Calculated properties

[r²SCAN] tetragonal TbNi₂Ge₂ (terbium nickel germanide) (I4/mmm, #139): bulk modulus K = 131 GPa
[r²SCAN] LiSc3Ru2 (P-3m1): bulk modulus K = 105 GPa
[r²SCAN] cubic NiAlSi (nickel aluminum silicide) (F4̄3m, #216): bulk modulus K = 154 GPa
[r²SCAN] Mn4Pt10ZnGe (P2/m): bulk modulus K = 205 GPa
[r²SCAN+rVV10] orthorhombic BaTeS₃ (Pnma, #62): bulk modulus K = 31 GPa
[r²SCAN] rock-salt NbC: bulk modulus K = 313 GPa [expt.: bulk modulus 300 GPa (room-temperature experiment of Brown et al. 1966)]
[PBEsol] tetragonal V₅S₄ (vanadium sulfide) (I4/m, #87): bulk modulus K = 152 GPa
[r²SCAN] tetragonal U₂RuC₂ (uranium ruthenium carbide) (I4/mmm, #139): bulk modulus K = 182 GPa
[r²SCAN] triclinic RuCd₇Ag₁₆Si₈O₃₂ (P1, #1): bulk modulus K = 81 GPa
[r²SCAN] tetragonal Ba₂CuO₄ (barium copper oxide) (I4/mmm, #139): bulk modulus K = 99 GPa
[r²SCAN] orthorhombic Mg-Cu-Zn compound Mg₂CuZn (Cmcm, #63): bulk modulus K = 68 GPa
[r²SCAN] tetragonal Sr₂SnO₄ (strontium tin oxide) (P4₂/ncm, #138): bulk modulus K = 123 GPa [expt.: Sr2SnO4 (I4/mmm): bulk modulus 122 GPa (powder, synchrotron XRD in a diamond anvil cell)]